Simulation summary

compound; symmetry; method; bulk modulus K [GPa]; expt.
skutterudite LaRu4Sb12; -; DFT (r2SCAN); 104; bulk modulus = 98 GPa
rhombohedral K2Mg(CO3)2 (potassium magnesium carbonate); #166; rev-vdW-DF2; 62; bulk modulus = 57 GPa (single crystal, synchrotron single-crystal XRD in a diamond-anvil cell)
cesium silver bismuth chloride double perovskite; #225; vdW-DF3-opt2; 30; -
GaN (gallium nitride); -; PET-MAD, Reuss's bound at 300 K, on a structure that the potential relaxed and DFT didn't; 183; bulk modulus = 187 GPa (wurtzite, high-pressure X-ray diffraction)
CaF2; Fm-3m; RPBE; 66; bulk modulus = 82.74 GPa
theta-copper dialuminide; -; PET-OMat, Reuss's bound at 300 K, on a structure that the potential relaxed and DFT didn't; 91; bulk modulus = 117 GPa (powder, equation of state fit)
cubic YB6 (yttrium hexaboride); #221; PET-OMat, Reuss's bound at 300 K, on a structure that the potential relaxed and DFT didn't; 157; bulk modulus = 165.9 GPa (cubic CaB6-type, 300 K, synchrotron X-ray diffraction in diamond anvil cell)
hexagonal Be (beryllium); #194; r²SCANh; 125; bulk modulus = 110 GPa (hcp)
Mn2SiO4; Pnma; DFT-LDA; 136; bulk modulus = 128.9 GPa (300 K, adiabatic, isotropic average)
hexagonal lutetium manganite; #185; LAK; 180; -
scheelite-type barium tungstate; #88; optB86b-vdW, under hydrostatic pressure; 62; bulk modulus = 52 GPa (scheelite, 300 K, powder x-ray diffraction under pressure)
brucite (magnesium hydroxide); -; HSEsol; 57; bulk modulus = 42 GPa (quasi-hydrostatic compression)